First-principles data

compound, symmetry, functional, result, experiment
TlBO3, R-3c, r2SCAN, bulk modulus K 142 GPa, -
CaSO4, I41/a, r2SCAN, formation energy from the elements -2.34 eV atom⁻¹, CaSO4 (Cmcm): formation enthalpy = -1433.6 kJ/mol (Hess cycle from reaction enthalpies)
skutterudite Ge3Rh2S3, -, r2SCAN, formation energy from the elements -0.61 eV atom⁻¹, -
Br4InOTa, C2, r2SCAN+rVV10, calculated Kane parameter Ep for the transition across the lowest direct bandgap 1.00 eV, -
Ga2S4Zn, P-42m, r2SCAN, ρ_calc 3.81 g cm⁻³; formation energy ΔEcp relative to the most competing phases 9 meV/atom, "Ga2S4Zn (thiogallate, I-4): density = 3.8 g/cm³"
CN4Th2, Immm, r2SCAN, magnetization M 0.00 μ_B/atom, -
Br2Cd2S, R-3m, HSE06+D3, calculated direct gap Eg^dir 3.11 eV; ρ_calc 5.70 g cm⁻³; formation energy ΔEcp relative to the most competing phases 24 meV/atom, -
PtTl2, I4/mcm, r2SCAN, volume 22.6 Å3/atom, volume = 21.58 Å³/atom (diffraction)
AlBa2NdO5, P21, r2SCAN, ε_inf 3.70; lowest zone-center optical phonon frequency 48 cm^-1; maximum zone-center phonon frequency with LO-TO splitting 797 cm^-1; average frequency ω_avg of the polar lattice vibrations 103 cm^-1, -
NbSe2, Fd-3m, r2SCAN, magnetization M 0.00 μ_B/atom, -
Cs3Ga8Sn, I-4m2, PBEsol, "ρel-ph (T = 300 K, lowest-resistivity direction) 126.22 μΩ cm; electrical resistivity anisotropy ratio (max/min) 1.15; electron-phonon resistivity at 77 K in the Ziman approximation 28.60 μΩ cm; phonon-limited temperature coefficient of resistivity α (300 K) 0.343 % per K; τ_Drude(300 K) 4.8 fs; Drude plasma frequency ωp from PBEsol 2.77 eV", -
MnNi3O4, C2/m, r2SCAN+U, ρ_calc 6.41 g cm⁻³; formation energy ΔEcp relative to the most competing phases 10 meV/atom, -